Within HSE12s+SOC, a neutral As-on-In antisite (next to 2 As and 2 Sb) in In5AsSb4 (Cm) (30-atom cell) is found to have a calculated widest gap in the density of states around EF of 0.517 eV and a calculated highest occupied to lowest unoccupied eigenvalue gap of 0.517 eV.
Within PBEsol, Rb6SeTe5 (P31m, no. 157) is found to have an average volume per atom of 43.6 A^3/atom.
A neutral Al-on-Pt antisite defect (AlPt) in Al4Co2NiPt (R-3m, no. 166) (32-atom supercell) was studied in r2SCAN (remark: doubtful), where its net μ_spin per cell equals 9.412 Bohr magnetons.
Al9NiPt5 (R3) was studied in HSE12, where its calculated band gap equals 0.00 eV.
A (110) slab of CoMnRhZn (F-43m, no. 216) (slab thickness = 6.1 Å) was studied in LDA, where its electron work function equals 4.81 eV.
A (001) slab of Ag6Au5Cu (Immm, no. 71) (slab thickness = 12.0 Å) was studied in vdW-DF2, where its electron work function equals 4.99 eV.
Within HISS, a neutral N interstitial in Zr2MnPt9 (P4/mmm) (24-atom cell) (remark: doubtful: the result may have an error that comes from the set-up or the analysis) is found to have a maximum local spin moment of 4.081 Bohr magnetons.
A neutral Pt vacancy in La2RhPtZn4 (Amm2) (32-atom cell) was studied in r2SCAN+SOC, where its DOS within ~0.4 eV of EF equals 0.456 states/eV per atom.
I substituting for Se (site 1 of 8) in a sheet of HfTa2TiSe8 (1 in 32) was studied in HISS, where its DOS within ~0.4 eV of EF equals 0.177 states/eV per atom.
Within r2SCAN, Mo12Co3Ir (Fm-3) is found to have an average volume per atom of 14.7 A^3/atom.
O8P2W (P-3m1, no. 164) was studied in HSEsol, where its electron effective mass m* equals 0.67 mₑ.
In experiments on Fe5Si3 (P63/mcm), the volume is 11.58 Å³/atom (diffraction). Within r2SCAN, Fe5Si3 (Im-3m, no. 229) is found to have an average volume per atom of 10.5 A^3/atom.
Within LDA, a (010) slab of Hg3STe2 (Cmc2_1, no. 36) (slab thickness = 11.5 Å) is found to have an ionization potential of 5.33 eV.
Within PBEsol+DMFT, a Rh substitutional on Zn (RhZn) in cubic SZn (3.7% Rh doping) is found to have a largest screened d-shell local moment in the paramagnetic phase of 2.300 Bohr magnetons and a maximum equal-time d-shell moment of 2.417 Bohr magnetons.
Within r2SCAN, a neutral vanadium vacancy (Vac(V)) in a sheet of HfS2Se2V (36-atom supercell) is found to have a DOS within ~0.4 eV of EF of 0.346 states/eV per atom, an electron spin polarization in an energy window around EF of 42.48 %, a net μ_spin per cell of 2.972 Bohr magnetons and a maximum local spin moment of 1.458 Bohr magnetons.
A neutral Sr vacancy in Sr2MgZn4Si3 (P-4m2) (30-atom cell, from the pure elements) was studied in LDA (remark: doubtful: it includes the strain energy of another functional's geometry), where its formation energy E_f equals 3.84 eV.